Calculated properties

| crystal | space group | system | method | remark | net magnetic moment [μB per atom] | expt. |
|---|---|---|---|---|---|---|
| FeTeO3F | P2_1/c | - | HSE12s | not the ground state | 0.83 | - |
| GdCuO3 | Pnma | - | HSE06 | - | 1.40 | - |
| CrWN2 | R3m | - | HISS | not the ground state | 0.87 | - |
| Fe3Sn | P6_3/mmc | - | r2SCAN | - | 1.89 | saturation moment per atom = 1.7 μB (single crystal, 2 K, SQUID magnetometry) |
| Rh8CoNi | P2/m | - | PBEsol | - | 0.28 | - |
| Co2Pt3Ni | P-3m1 | (0001)-oriented surface, 12.9 Å film | r2SCAN | - | 0.96 | - |
| Nb2MnSi2 | P4/mbm | - | r2SCAN | not the ground state | 0.60 | - |
| Sc2FeCo3 | P6_3/mmc | (10-10)-oriented surface, 12.6 Å film | PBEsol | - | 0.73 | - |
| CaRuO3 | - | (001) film, about 8 Å thick, with S for the outermost O | HSE03 | - | 0.27 | - |
| double perovskite Ca2ScOsO6 | - | (010)-oriented surface, 8.4 Å film | HISS | not the ground state | 0.30 | - |
| Mn2FeNi | I-4m2 | (100) surface, 7.0 Å film | r2SCAN | - | 2.91 | - |
| Co4RhNiAl6 | Imm2 | - | PBEsol | - | 0.06 | - |
| L12 CrPt3 | - | (111)-oriented surface, 8.9 Å film | MVS | - | 1.14 | - |
| NbCo3 | - | slab cut parallel to the (0001) plane, about 14 Å thick | HSEsol | - | 0.60 | - |
| Ca2CrSbO6 | P21/c | (010) surface, 11.0 Å film | HSE06 | - | 0.20 | - |
| Nb2Co3Zn2 | R-3m | - | PBEsol | - | 0.11 | - |
| Ti2FeCoSb2 | I-42d | (110)-oriented surface, 8.3 Å film | r2SCAN | doubtful | 0.17 | - |
| Tl2LiMnH6 | P-3m1 | - | r2SCAN | - | 0.20 | - |
| Rb2VCl3F | Immm | (100)-oriented surface, 6.3 Å film | HSE06 | not the ground state | 0.43 | - |
| Hf5MnFe4 | P4/mmm | (101)-oriented surface, 12.2 Å film | PBEsol | - | 0.28 | - |
| Ti3NbCo8Al4 | Pm-3m | - | PBEsol | - | 0.30 | - |
| NaCl-type PuBi | - | - | WC | not the ground state | 2.54 | - |
| MoInO4 | Cmmm | - | PBEsol+U+SOC | - | 0.17 | - |
| Co2Ge3O8 | C2/m | (110)-oriented surface, 14.7 Å film | r2SCAN+rVV10 | - | 0.46 | - |
| LaCr2P2 | I4/mmm | - | PBEsol | - | 0.30 | - |
| CaIrFeGe2 | I-4m2 | - | PBEsol | - | 0.16 | - |
| LaCoSb2 | P4/nmm | (100)-oriented surface, 6.5 Å film | HSE06 | - | 0.54 | - |
| Ta10CoIr | C2/m | - | PBEsol | doubtful: it relaxed to a cell whose proportions differ from the given one's by over 8% | 0.05 | - |
| CaCo2Sb2 | I4/mmm | - | PBEsol | - | 0.26 | - |
| Fe3Al2Ge | P6_3/mmc | (10-10)-oriented surface, 4.2 Å film | PBEsol | - | 1.14 | - |
| L12 Ni3Fe | - | - | HSE06 | - | 1.51 | saturation moment per atom = 1.2 μB (Cu3Au type, 0 K, ordered state) |
| FrRuF6 | R-3m | - | HISS | - | 0.38 | - |